| compound | symmetry | system | functional | remark | result | lab value |
|---|---|---|---|---|---|---|
| B32 InNa | - | +1.2% biaxial strain in the (001) plane | DFT (PBEsol) | doubtful | resistivity from phonons at 300 K (in the basal plane) 24.96 μΩ cm; resistivity from phonons at 300 K (along c) 27.80 μΩ cm; electron-phonon coupling constant λ 0.316 | - |
| BeSe2Zn | R3m, No. 160 | - | DFT (r2SCAN) | - | theoretical smallest direct gap 2.922 eV | - |
| AlB2-type NbB2 | P6/mmm | - | SevenNet-l3i5 (machine-learned potential) | - | volume 9 Å³ per atom | - |
| ordered Mg0.5Cd0.5S | P3m1, No. 156 | +1.5% uniaxial strain along [0001] | PET-OMAD-S+D3(BJ) (machine-learned potential) | - | energy relative to the unstrained cell 0.944 meV/atom; uniaxial stress, positive in tension 0.903 GPa | - |
| BN | F-43m | +1.5% biaxial strain in the (001) plane | DFT (r2SCAN) | - | energy relative to the unstrained cell 7.133 meV/atom; mean in-plane stress, positive in tension 13.14 GPa | - |
| Mo2NbTi | Fm-3m, No. 225 | - | DFT (r2SCAN) | without LO-TO splitting | top optical phonon 269 cm⁻¹ | - |
| zinc-blende AsGa | F-43m, No. 216 | +2.4% uniaxial strain along [110], other dimensions held | bond-order (force field) | - | lowest optical phonon at the zone centre (negative if imaginary) 296.1 cm⁻¹ | - |
| TiTaCu2 | Pmmm | - | DFT (r2SCAN) | - | Poisson's ratio (Hill average) 0.354; longitudinal speed of sound in a polycrystal 4.772 km/s; transverse speed of sound in a polycrystal 2.266 km/s; elastic Debye temperature 312.0 K | - |
| LaLiSi3 | I4mm, No. 107 | - | DFT (PBEsol) | - | density 4.215 g/cm³; mean distance to the nearest neighbour 2.604 Å; lattice constant a 4.339 Å; lattice constant c 9.631 Å; mean distance from the Li site to its 5 nearest neighbours 2.479 Å | - |
| Pd | Fm-3m | at 10 GPa | DFT (PBEsol) | - | density of states within about 0.2 eV of the Fermi level 2.030 states/eV per atom; mean Fermi velocity 3.134 10⁵ m/s; Drude plasma energy (mean over directions) 7.817 eV; resistivity times mean free path, ρλ (mean over directions) 3.902 10⁻¹⁶ Ω m² | Pd (Fm-3m) at ambient pressure: plasma energy 6.5 eV (crystalline, Drude fit) |
| TaCoNiAl | P4mm | - | DFT-LDA | - | density of states within about 0.2 eV of the Fermi level 0.645 states/eV per atom; mean Fermi velocity 3.638 10⁵ m/s | - |
| β-Li3Sb | - | - | DFT (PBEsol) | without LO-TO splitting | top optical phonon 344 cm⁻¹ | - |
| AuY | Pm-3m, No. 221 | on the lattice of MgY | AM05 | without LO-TO splitting | top optical phonon 37 cm⁻¹ | - |
| ordered Ta0.5Nb0.5Si | Fm-3m, No. 225 | - | DFT (PBE) | - | volume 16 Å³ per atom | - |
| In3La | Pm-3m, No. 221 | - | DFT (PBEsol) | doubtful | electron-phonon coupling constant λ 0.466 | electron–phonon coupling constant 0.44 (by McMillan's formula, from Tc and heat capacity) |
| CNb2 | P-3m1, No. 164 | - | SevenNet-0 (machine-learned potential) | - | shear modulus (Hill average) 60.22 GPa; Young's modulus (Hill average) 165.0 GPa; elastic constant C11 322.2 GPa; elastic constant C12 150.7 GPa; elastic constant C13 159.9 GPa; elastic constant C33 323.5 GPa | - |
| ClO3Rb | R3m, No. 160 | - | DFT (r2SCAN) | - | bulk modulus 22 GPa | - |
| CuAl6 | R-3 | on the lattice of AgAl6 | DFT (PBEsol) | - | resistivity at 300 K 8 μΩ cm | - |
| IrRu3 | P-6m2, No. 187 | - | DFT (r2SCAN) | - | resistivity times mean free path, ρλ (in the basal plane) 5.094 10⁻¹⁶ Ω m²; resistivity times mean free path, ρλ (along c) 5.813 10⁻¹⁶ Ω m² | - |
| InBP2 | P-4m2 | - | DFT (PBEsol) | - | density 4.450 g/cm³; mean distance to the nearest neighbour 2.165 Å; mean distance from In to its 4 nearest neighbours 2.480 Å; mean distance from B to its 4 nearest neighbours 2.060 Å | - |
| rock-salt CaSe | Fm-3m, No. 225 | +2.25% uniaxial strain along [001], other dimensions held | optB88-vdW | - | hole mass (harmonic mean over directions) 0.401 m_e; energy relative to the unstrained cell 4.337 meV/atom; uniaxial stress, positive in tension 2.272 GPa | - |
| alpha-GeTe | R3m | -2% biaxial strain in the (0001) plane | PET-OMAD-S (machine-learned potential) | - | energy relative to the unstrained cell 4.874 meV/atom; mean in-plane stress, positive in tension -1.517 GPa | - |
| ordered Zn0.5Cd0.5Se0.5Te0.5 | Pmm2, No. 25 | - | DFT (PBEsol) | - | density 5.697 g/cm³; mean distance to the nearest neighbour 2.564 Å; lattice constant a 4.258 Å; lattice constant b 4.310 Å; lattice constant c 6.104 Å; mean distance from the Zn site to its 4 nearest neighbours 2.556 Å | - |
| ordered Cd0.25Hg0.75S | P-43m, No. 215 | - | Stillinger-Weber (force field) | - | volume 25 Å³ per atom | - |
| cubic perovskite KO3Ta | - | -3.6% biaxial strain in the (001) plane, other dimensions held | HSE06@PBE | - | theoretical band gap 4.1 eV | unstrained KO3Ta (Pm-3m): band gap 3.4 eV |
| zinc-blende AgI | - | - | DFT (PBEsol) | - | bulk modulus 35 GPa | bulk modulus 24.3 GPa (zincblende) |
| GaIn2P3 | I-4m2, No. 119 | on the lattice of In2AlP3 | SCAN | - | theoretical band gap 1.2 eV | - |
| rock-salt LiCl | Fm-3m | - | GW (G₀W₀@PBEsol) | - | theoretical band gap 9.1 eV | band gap 9.4 eV (NaCl structure) |
| rorisite (CaClF) | P4/nmm, No. 129 | +3% biaxial strain in the (001) plane, other dimensions held | optB88-vdW | - | mean electron mass 0.91 electron masses | - |
| antifluorite K2S | - | - | PET-OMAD-S (machine-learned potential) | - | mean lattice thermal conductivity at 300 K 3.482 W/(m K); mean lattice thermal conductivity at 300 K with a single isotope of each element 3.505 W/(m K) | - |
| cubic BaF2 | Fm-3m, No. 225 | +1.5% uniaxial strain along [110] | DFT (PBEsol) | - | lowest optical phonon at the zone centre (negative if imaginary) 174.8 cm⁻¹; mean lattice thermal conductivity at 300 K 5.724 W/(m K); mean lattice thermal conductivity at 300 K with a single isotope of each element 5.736 W/(m K) | unstrained BaF2 (Fm-3m): thermal conductivity 11.7 W/(m K) |
| antifluorite Li2S | Fm-3m, No. 225 | at 5 GPa | PET-OMAD-S (machine-learned potential) | - | bulk modulus 61 GPa | Li2S (Fm-3m) at ambient pressure: bulk modulus 52 GPa |